Simulation summary

Compound & Symmetry & Functional & Calculated band gap Eg [eV] & experimental value \\
\hline
chalcopyrite CdSiAs2 & No. 122 & HSE06 & 1.51 & band gap 1.55 eV \\